{"compound": "monoclinic Cu-In-Sn compound Cu2In3Sn2", "space_group": "C2/m", "method": "r²SCAN", "length of lattice vector a [Å]": 13.70, "unit-cell edge length b [Å]": 3.256, "cell parameter along the c axis [Å]": 6.798, "crystallographic density D_x [g/cm^3]": 7.765, "⟨d_NN⟩ [Å]": 2.790, "lattice parameter β (conventional cell) [degrees]": 91.17}
{"compound": "tetragonal lanthanum gold silicide LaAu6Si2", "space_group": "P4/mmm", "system": "biaxially strained by -1.6% in the (001) plane", "method": "r²SCAN", "length of lattice vector a [Å]": 4.372, "cell parameter along the c axis [Å]": 8.777, "crystallographic density D_x [g/cm^3]": 13.63, "⟨d_NN⟩ [Å]": 2.662, "shortest La–neighbor distance in the first coordination shell [Å]": 3.273, "maximum distance from La to its first-shell neighbors [Å]": 3.313}
{"compound": "tetragonal uranium silicide U3Si", "space_group": "I4/mcm", "method": "r²SCAN", "length of lattice vector a [Å]": 5.953, "cell parameter along the c axis [Å]": 8.544, "crystallographic density D_x [g/cm^3]": 16.28, "⟨d_NN⟩ [Å]": 2.860, "shortest Si–neighbor distance in the first coordination shell [Å]": 2.977, "maximum distance from Si to its first-shell neighbors [Å]": 3.010, "observed": "a = 6.029, c = 8.697 Å (U3Si type, body-centered tetragonal), density 15.3 g/cm³ (D0c type)"}
{"compound": "tetragonal Ag-Zn-Al compound Ag2Zn5Al", "space_group": "I4/mmm", "system": "initially I4/mmm", "method": "r²SCAN", "length of lattice vector a [Å]": 5.546, "cell parameter along the c axis [Å]": 7.863, "crystallographic density D_x [g/cm^3]": 7.823, "⟨d_NN⟩ [Å]": 2.773, "closest interatomic contact involving silver [Å]": 2.773}
{"compound": "SrCa3Hf4Sb8", "space_group": "R-3m", "system": "at 4 GPa", "method": "r²SCAN", "length of lattice vector a [Å]": 8.281, "cell parameter along the c axis [Å]": 21.73, "crystallographic density D_x [g/cm^3]": 7.320, "⟨d_NN⟩ [Å]": 2.937, "shortest Sr–neighbor distance in the first coordination shell [Å]": 3.141, "maximum distance from Sr to its first-shell neighbors [Å]": 3.141}
{"compound": "orthorhombic Zr-In-Bi compound Zr4InBi", "space_group": "Cmmm", "system": "biaxially strained by +1% in the (100) plane", "method": "r²SCAN", "length of lattice vector a [Å]": 5.267, "unit-cell edge length b [Å]": 9.950, "cell parameter along the c axis [Å]": 5.345, "crystallographic density D_x [g/cm^3]": 8.165, "⟨d_NN⟩ [Å]": 3.097, "shortest Zr–neighbor distance in the first coordination shell [Å]": 3.091}
{"compound": "monoclinic vanadium rhenium telluride VReTe4", "space_group": "Cm", "system": "at 4 GPa", "method": "r2SCAN+D3(BJ)", "length of lattice vector a [Å]": 13.47, "unit-cell edge length b [Å]": 3.414, "cell parameter along the c axis [Å]": 6.141, "crystallographic density D_x [g/cm^3]": 9.017, "⟨d_NN⟩ [Å]": 2.661, "⟨d⟩ from the Te site to its 3 NNs [Å]": 2.684}
{"compound": "cubic Ru-Co-Ag compound Ru6CoAg", "space_group": "Pm-3", "method": "r²SCAN", "length of lattice vector a [Å]": 4.822, "crystallographic density D_x [g/cm^3]": 11.45, "⟨d_NN⟩ [Å]": 2.441}
{"compound": "tetragonal calcium iron silicide CaFe2Si2", "space_group": "I4/mmm", "system": "uniaxially strained by -2% along [001]", "method": "GGA-PBEsol", "length of lattice vector a [Å]": 3.916, "cell parameter along the c axis [Å]": 9.651, "crystallographic density D_x [g/cm^3]": 4.666, "⟨d_NN⟩ [Å]": 2.415, "shortest Fe–neighbor distance in the first coordination shell [Å]": 2.255, "maximum distance from Fe to its first-shell neighbors [Å]": 2.255, "observed": "unstrained CaFe2Si2 (I4/mmm): a = 3.939 Å (powder X-ray diffraction)"}
{"compound": "trigonal ScCsSe2O8", "space_group": "P-3m1", "method": "HSE06", "length of lattice vector a [Å]": 5.528, "cell parameter along the c axis [Å]": 8.785, "crystallographic density D_x [g/cm^3]": 3.312, "⟨d_NN⟩ [Å]": 1.807}
{"compound": "rhombohedral Al2B3P4As", "space_group": "R3m", "system": "biaxially strained by -1% in the (0001) plane", "method": "r²SCAN", "length of lattice vector a [Å]": 3.457, "cell parameter along the c axis [Å]": 44.01, "crystallographic density D_x [g/cm^3]": 3.119, "⟨d_NN⟩ [Å]": 2.083, "shortest Al–neighbor distance in the first coordination shell [Å]": 2.240, "maximum distance from Al to its first-shell neighbors [Å]": 2.374}
{"compound": "triclinic In7N3Sb2As2", "space_group": "P1", "method": "r²SCAN", "length of lattice vector a [Å]": 6.976, "unit-cell edge length b [Å]": 6.991, "cell parameter along the c axis [Å]": 7.013, "crystallographic density D_x [g/cm^3]": 6.302, "⟨d_NN⟩ [Å]": 2.372, "shortest In–neighbor distance in the first coordination shell [Å]": 2.208}